In₃GaTe₂S₂ (P3m1, #156) by DFT-LDA → hole conductivity effective mass (directional harmonic mean) 0.250 m_e
TiVSiGe (Pmmn), 1 + 1 superlattice by DFT (PBE) → electronic DOS in a window of about ±0.4 eV centered on the Fermi energy 0.642 states/eV per atom
BiSbTe₃, 2D sheet by HSEsol → theoretical lowest direct band-gap energy E_dir 1.341 eV
HfMoC₂ (P3̄m1, #164) by DFT (PBE) → electronic DOS in a window of about ±0.4 eV centered on the Fermi energy 0.413 states/eV per atom
Hf₂N₂IBr, 2D sheet by DFT-LDA → theoretical electronic band gap 0.9 eV
CdHgO₂ (P4/mmm, #123), 1 + 1 superlattice by r2SCAN meta-GGA → average volume per atom 14 Å3/atom; vs experiment: CdHgO2 (C2/m): volume 15.04 Å³/atom (diffraction)
Zr₂CN (P6̄m2, #187), 4 + 4 superlattice by DFT (PBEsol) → average volume per atom 12 Å3/atom
Ca₄AsPO (I4mm, #107), 3 + 3 superlattice by PW91 → hole conductivity effective mass (directional harmonic mean) 0.373 m_e
MgTlH₃ (Pm3̄m, #221) by DFT (PBE) → CBM effective mass 0.25 m_e
SrMgF4 (P4/mmm) by DFT (PBEsol) → a-axis lattice constant 3.755 angstrom, c lattice constant 5.511 angstrom, crystal density 4.016 g/cm3, average distance from each atom to its closest neighbor 2.271 angstrom, average distance d_avg from Mg to the 8 nearest atoms 2.240 angstrom; vs experiment: SrMgF4 (Cmcm): density 3.9 g/cm³ (X-ray density, X-ray powder diffraction)
Li₂VS₂ (Fmm2, #42) by DFT (PBE) (remark: doubtful: it includes the strain energy of another functional's geometry) → formation energy per atom -0.9 eV/atom
MoSe₂, 2D sheet, two layers, turned 180°, Se over Se by PBE+D2 → theoretical lowest direct band-gap energy E_dir 1.449 eV
GaAlBiSb (P3m1, #156), 1 + 1 superlattice by DFT (PBEsol) → formation energy per atom 0.0 eV/atom
HfNbCN (R3m, #160) by r2SCAN meta-GGA → electronic DOS in a window of about ±0.4 eV centered on the Fermi energy 0.318 states/eV per atom
MgZnO2 (Pmc21) by mBJ → theoretical electronic band gap 3.9 eV; vs experiment: Mg0.5Zn0.5O (alloy): band gap 4.5 eV (film)
TaNbW₂Mo₂ (Amm2, #38), 1 + 1 superlattice by DFT (PBEsol) → electronic DOS in a window of about ±0.4 eV centered on the Fermi energy 0.498 states/eV per atom